Calculated properties

| crystal | space group | system | theory | remark | calculated VBM–CBM gap [eV] | experiment |
|---|---|---|---|---|---|---|
| MgCd3S4 | P21/m | - | revTPSS | - | 0.8 | - |
| triclinic C14H8AgP6O2 | P-1 | at a pressure of 3 GPa | HSE06+D3(BJ) | - | 0.0 | - |
| tetragonal tungsten mononitride | I41md | - | HISS+SOC | - | 0.0 | - |
| orthorhombic Ba2 O5 W1 | Pnma | under +2.25% shear between [001] and [100] | CAM-B3LYP | - | 7.5 | unstrained Ba2 O5 W1 (Pnma): band gap = 3.9 eV (powder, UV-vis diffuse reflectance) |
| TaNbW2 | Pmmm | +3% biaxial strain in the (001) plane | SG4 | - | 0.0 | - |
| Li3YSb2 | P-3m1 | - | DFT (r2SCAN) | doubtful: so small a gap may close between the k-points | 0.1 | - |
| cubic Cu1 Ir1 Sc2 | Fm-3m | - | vdW-DF3-opt1 | - | 0.0 | - |
| Sb4SSeTe4 | Cm | - | HSEsol | - | 0.7 | - |